First-principles data

Formula & Symmetry & Case & measured & Functional & Remark & Result \\
\hline
Sr2NiCuSb2 & P-6m2, #187 & +2.4% biaxial strain in the (0001) plane & - & HSE06 & without LO-TO splitting & maximum zone-center phonon frequency (no LO-TO splitting) 174 cm⁻¹ \\
La3MoO6 & R-3 & - & - & r2SCAN & not the ground state & largest normal-mode wavenumber at the simulation cell's Brillouin-zone center 551.2 cm⁻¹ \\
Ta4CoSi & I422, #97 & -1.6% uniaxial strain along [110] & - & PET-OMat-S (machine-learned potential) & without LO-TO splitting & maximum zone-center phonon frequency (no LO-TO splitting) 420 cm⁻¹ \\
PbZn4Se2Te3 & R3m & - & - & rev-vdW-DF2 & doubtful & electron effective mass m* 0.70 m_e \\
CaZrPbO5 & P-1 & +1.2% uniaxial strain along [100] & - & PBEsol & - & mean atomic volume 14.1 Å3/atom \\
Ag3WO3F3 & R3, #146 & - & - & PET-OMat-S+D3(BJ) (machine-learned potential) & - & elastic tensor component C11 -16.62 GPa; elastic tensor component C12 85.39 GPa; elastic tensor component C13 -9.10 GPa; elastic tensor component C33 40.88 GPa; elastic tensor component C44 -11.18 GPa \\
In4GaP5 & R3m, #160 & on the lattice of In4GaAs5 & unstrained Ga0.2In0.8P (alloy, F-43m): band gap = 1.54 eV (single crystal, 300 K, direct, absorption) & r2SCAN & - & calculated band gap E_g 0.39 eV \\
Pt3MgO6 & Cmmm, #65 & - & - & r2SCAN & - & ΔH_f -1.13 eV atom⁻¹ \\
Nb4W & I4/m, #87 & +1.5% biaxial strain in the (001) plane & - & HSE06 & doubtful: the k-mesh, or the interpolation on it, may be too coarse & softest optical mode frequency at q = 0 (negative if unstable) 135.0 cm⁻¹ \\
FeGa2Al6 & P-62m, #189 & - & - & r2SCAN & - & lattice parameter along the a axis 7.023 Å; length of lattice vector c 3.237 Å; crystal density 4.289 g/cm³; mean distance to the closest neighbouring atom 2.515 Å \\
Au2MgSiTe4 & I-4, #82 & - & - & HSE06 & - & electron effective mass m* 0.09 m_e \\
NaInSe2 & P-3m1, #164 & - & NaInSe2 (R-3m): volume = 23.79 Å³/atom (diffraction) & PBEsol & - & mean atomic volume 23.9 Å3/atom \\
NiWB2 & Pm, #6 & - & - & r2SCAN & - & mean atomic volume 9.3 Å3/atom \\
LaNiO4 & P-1, #2 & +2% uniaxial strain along [001] & - & r2SCAN & - & mean atomic volume 12.9 Å3/atom \\
WNbSi2 & P4mm & - & - & LAK & - & mean atomic volume 15.1 Å3/atom \\
TaNb2B6 & R-3m & - & - & HSE06 & - & ΔH_f -0.79 eV atom⁻¹ \\